yttrium niobate (space group P-4m2, tetragonal), pressurized to 5 GPa; PET-OMAD-S (machine-learned potential); volume: 11.0 Å³/atom; vs experiment: YNbO4 (C2/c) at ambient pressure: volume = 12.36 Å³/atom (diffraction)